| crystal | symmetry | system | theory | remark | formation energy [eV/atom] | experiment |
|---|---|---|---|---|---|---|
| BaGe7P12 | R-3, No. 148 | - | PBEsol | - | -0.19 | - |
| aluminum chloride oxide | Pca2_1, No. 29 | isolated sheet, number of layers: 1 | r2SCAN+rVV10 | - | -2.63 | - |
| HfPtSi | Pnma | - | AM05 | doubtful: it includes the strain energy of another functional's geometry | -1.19 | - |
| O8RuSr4Ti | Cmmm, No. 65 | - | LDA | doubtful: it includes the strain energy of another functional's geometry | -3.11 | - |
| CuPt12Rh3 | P4/mmm, No. 123 | - | WC | doubtful: it includes the strain energy of another functional's geometry | -0.02 | - |
| CN6NbW6 | P3m1, No. 156 | - | r2SCAN+rVV10 | - | -0.43 | - |
| AsBa8PRh2 | P-1, No. 2 | - | PET-OMat-S (machine-learned potential) | - | -0.49 | - |
| Al7Ga2W2 | C2/m, No. 12 | - | optB86b-vdW | doubtful: it includes the strain energy of another functional's geometry | -0.06 | - |
| C6NbZr5 | C2/m, No. 12 | - | PET-OMat-S (machine-learned potential) | - | -0.87 | - |
| Fe2Pd4S3Se | Cm, No. 8 | - | PBEsol | - | -0.41 | - |
| Nb2MoS5Se | Cm | - | r2SCAN+D3(BJ)-ATM | - | -1.15 | - |
| CrPt5 | P-62m, No. 189 | - | PET-OMat-S (machine-learned potential) | - | -0.10 | - |
| S2TeZr | Pm, No. 6 | - | rMS-RPBEl | doubtful: it includes the strain energy of another functional's geometry | -0.93 | - |
| BiSb3Te6 | Pm, No. 6 | isolated sheet, number of layers: 1 | r2SCAN+D3(BJ) | - | -0.10 | - |
| Ru2BC3 | Fmm2 | - | RPA@r2SCAN | doubtful: it includes the strain energy of another functional's geometry | 0.41 | - |
| scheelite-type CaMoO4 | I41/a | - | WC | doubtful: it includes the strain energy of another functional's geometry | -2.59 | formation enthalpy -2.668 eV/atom (298.15 K, solution calorimetry and solubility) |
| PdSe4Sn | P2_1/c, No. 14 | - | r2SCAN | doubtful: it includes the strain energy of another functional's geometry | -0.21 | - |
| Au4InSn2 | Pbam, No. 55 | - | r2SCAN+SOC | doubtful: it includes the strain energy of another functional's geometry | -0.09 | - |
| SrGaAlSe4 | P4/nbm | - | PBEsol | - | -1.15 | - |
| PbSn2Te3 | Immm, No. 71 | - | LDA | doubtful: it includes the strain energy of another functional's geometry | -0.28 | - |
| Ga4Ir2Sr3 | C2/m, No. 12 | - | r2SCAN | - | -0.55 | - |
| Ag3Cu7 | Pmmm, No. 47 | - | PBEsol | - | 0.05 | - |
| CaCdMg2Te4 | I4/mmm, No. 139 | - | PET-MAD-S 1.6 (machine-learned potential) | - | -1.05 | - |
| Li6Sn2SiF18 | P3 | - | PBEsol+D3 | doubtful: it includes the strain energy of another functional's geometry | -2.90 | - |